DFT results

Experiment gives unstrained InN (P63mc) a volume of 15.39 Å³/atom (diffraction).
Task: estimate the MACE-MPA-0 (machine-learned potential) result for B1 indium(III) nitride (+1.5% uniaxial strain along [001]).
Answer: cell volume per atom 13.0 Å³ per atom

Task: estimate the PW91 result for ScTiO$_{3}$ (R$\bar{3}$c).
Answer: density of states within about 0.2 eV of the Fermi energy 0.423 states/eV per atom, degree of spin polarisation around E$_{F}$ 92.50 % and largest single-site spin moment (m$_{max}$) 0.769 μ_B

Measurements on unstrained Sn (I41/amd) find a volume of 27.06 Å³/atom (298 K, diffraction).
Q: What does GFN1-xTB (tight binding) give for Sn (tin) (Ia$\bar{3}$) (+1% uniaxial strain along [001])?
A: The cell volume per atom is 30.0 Å³ per atom.

Task: estimate the DFT-PBE result for a sheet of BiSbGa$_{2}$Te$_{6}$ (+1.5% biaxial strain in its plane) (remark: doubtful).
Answer: direction-averaged hole mass m$_{h}$ (harmonic mean) 0.675 m₀

Task: estimate the PBEsol+D3(BJ) result for HgCdSeTe (I$\bar{4}$m2) (remark: doubtful: it includes the strain energy of another functional's geometry).
Answer: ΔE relative to the Pmm2 configuration -0.973 meV/atom

Task: estimate the DFT-PBE result for InB$_{6}$Sb$_{7}$ (R3m).
Answer: D$_{calc}$ 5.846 g/cc, mean distance to the closest neighbouring atom 2.330 Å, unit-cell edge length a 3.688 Å, length of lattice vector c 74.66 Å and mean distance between the boron site and the 4 closest atoms 2.275 Å

Q: What does rigid-ion Morse (force field) give for BaSrTi$_{2}$O$_{6}$ (BST50) (Fm$\bar{3}$m) (-2% biaxial strain in the (111) plane)?
A: The cell volume per atom is 12.1 Å³ per atom.

In experiments on ScN (Fm-3m), the volume is 11.46 Å³/atom (diffraction).
Task: estimate the RPBE result for rock salt scandium mononitride.
Answer: cell volume per atom 11.8 Å³ per atom